crystal & symmetry & system & method & remark & calculated energy gap [eV] & experiment \\
\hline
wurtzite-stannite Cu₂CdSiS₄ & - & under uniaxial strain of +1.5% in the [010] direction, other dimensions fixed & M05-2X & - & 5.01 & unstrained Cu2CdSiS4 (wurtz-stannite, Pmn21): band gap = 2.45 eV (300 K, indirect) \\
Ag₅Zn & #47 & - & r2SCAN meta-GGA & - & 0.00 & - \\
Mo₂Ru₂CoIrSi₆ & #42 & +2.4% shear deformation between [010] and [001] & HSE06 hybrid DFT & - & 0.00 & - \\
NbAg2Cu & P4/mmm & - & HISS & - & 0.00 & - \\
Y₃Sc₂AlN₆ & #123 & - & HSE12 & - & 1.37 & - \\
HfRu4VN6 & P3m1 & - & HSE06 hybrid DFT & - & 0.00 & - \\
Be₃ZnSe₃Te & #6 & - & HISS & - & 2.62 & - \\
Rh2CuAl & P4/mmm & - & optB88-vdW & - & 0.00 & - \\
Ge5SSe3Te & R3m & - & HSE12 & - & 0.78 & - \\
delafossite ScCuO2 & R-3m & - & HSE06 hybrid DFT & - & 3.63 & optical gap = 3.88 eV (3-layer polytype, powder, UV-vis absorption spectra) \\
Sn₂O₃ & #148 & - & B3LYP+SOC & - & 3.76 & - \\
ZrRhNiCu & #47 & under uniaxial strain of +4.5% in the [001] direction, other dimensions fixed & HSE06 hybrid DFT & - & 0.00 & - \\
VGe₃S₈ & #71 & - & HSE06 hybrid DFT & not the ground state; doubtful & 0.00 & - \\
MgZn5CdS7 & Cm & - & HSE06 hybrid DFT & - & 3.13 & - \\
LuWN₃ & #11 & - & HSE06 hybrid DFT & - & 2.14 & - \\
Ti₄IrZn₃ & #123 & cell parameters taken from Sc₄IrZn₃ & HSE06 hybrid DFT & - & 0.00 & - \\
Mg2CdZnO4 & R-3m & - & r2SCANh & - & 3.26 & - \\
ZnGa2GeN4 & Pmm2 & on the lattice of ZnGa2SnN4 & PBE0 & - & 2.03 & unstrained ZnGa2GeN4 (alloy, P63mc): band gap = 3.02 eV \\
YAgS₂ & #164 & cell parameters taken from YAgSe₂ & HSE06 hybrid DFT & - & 2.85 & - \\
ZrHf2W & P4/mmm & on the lattice of ZrTi2W & DFT (PBEsol) & - & 0.00 & - \\
MgK₂ZnF₆ & #225 & - & HSE06 hybrid DFT & - & 8.16 & - \\
PtZn₂In & #119 & - & HSEsol+SOC & - & 0.00 & - \\
MgMoBr₆ & #148 & - & HSE06 hybrid DFT & doubtful & 0.77 & - \\
Mg₂ZnSeTe₂ & #119 & - & HISS & - & 2.81 & - \\